{"compound": "tetragonal NaLuPd2F8 (sodium lutetium palladium fluoride)", "space_group": "I422", "method": "r²SCAN", "energy above hull [meV/atom]": 30, "cohesive energy [eV/atom]": 4.37, "density [g/cm³]": 6.03}
{"compound": "monoclinic FeRuSb6 (iron ruthenium antimonide)", "space_group": "C2/m", "method": "r2SCAN+rVV10", "net moment [μB per atom]": 0.0}
{"compound": "triclinic Lu2Co(SO4)2(TeO3)2", "space_group": "P-1", "method": "HSE", "sizes of the largest moments within atomic spheres (Co) [μB]": 2.62}
{"compound": "ZrTiTe4", "space_group": "C2/m", "method": "r2SCAN+rVV10", "electrons per atom (filled shells, Zr 4d)": 2.9, "electrons per atom (filled shells, Ti 3d)": 2.8, "band centre from the Fermi level (filled shells, Ti 3d) [eV]": -2.39, "electrons per atom (filled shells, Te 5s)": 1.8, "band centre from the Fermi level (filled shells, Te 5s) [eV]": -11.15, "electrons per atom (filled shells, Te 5p)": 4.4}
{"compound": "Ca2GeB2O7", "space_group": "P-421m", "method": "r2SCAN+SOC", "valence spin splitting [meV]": 0.00, "conduction spin splitting [meV]": 0.00}
{"compound": "Ba2LaGaSe5", "space_group": "Cmc21", "method": "HSE", "calculated least direct gap [eV]": 1.76, "calculated band gap with spin-orbit coupling [eV]": 1.67}
{"compound": "rhombohedral Y7CoI12 (yttrium cobalt iodide)", "space_group": "R-3", "method": "r2SCAN+SOC", "valence spin splitting [meV]": 0.00, "valence spin splitting coefficient α [eV Å]": 0.00, "conduction spin splitting [meV]": 0.00, "conduction spin splitting coefficient α [eV Å]": 0.00}
{"compound": "BaIrIn2", "space_group": "Cmcm", "lab value": "volume 25.71 Å³/atom (diffraction)", "method": "r²SCAN", "volume [Å³ per atom]": 26}
{"compound": "monoclinic Ba2Al2Ge2P", "space_group": "C2/m", "method": "r²SCAN", "volume [Å³ per atom]": 27}
{"compound": "Na4In3GaS8", "space_group": "R-3m", "method": "r²SCAN", "hole mass (in the ab plane) [m_e]": 0.62, "hole mass (along c) [m_e]": 8.2}
{"compound": "orthorhombic Ca3MgIr3 intermetallic", "space_group": "Cmcm", "method": "r²SCAN", "states at the Fermi level per eV per atom of its element (Ca 3d)": 0.12, "states at the Fermi level per eV per atom of its element (Ir 5d)": 0.35}
{"compound": "tetragonal SrAu2Zn9 intermetallic", "space_group": "I4_1/amd", "method": "r²SCAN", "interband ε2 (0.5 eV)": 104, "interband ε2 (0.75 eV)": 63, "interband ε2 (1 eV)": 43, "interband ε2 (1.25 eV)": 38, "interband ε2 (1.5 eV)": 43, "interband ε2 (2 eV)": 26}
{"compound": "TlSn2VCl8", "space_group": "P-1", "method": "r2SCAN+U+rVV10", "Curie Weiss temperature [K]": 0.65}
{"compound": "monoclinic SrZn2(AsO4)2", "space_group": "P2_1/c", "method": "r²SCAN", "bulk modulus [GPa]": 63}
{"compound": "tetragonal RhIrGa4 intermetallic", "space_group": "I4_1/amd", "method": "r²SCAN", "reflectance (450 nm) [%]": 48, "reflectance (550 nm) [%]": 56, "reflectance (633 nm) [%]": 67, "reflectance (650 nm) [%]": 71}
{"compound": "orthorhombic Ba2AgSe3 (barium silver selenide)", "space_group": "Cmcm", "method": "r2SCAN+rVV10", "nearest neighbours (Ag–Se) [Å]": 2.62, "nearest neighbours (Ba–Se) [Å]": 3.20}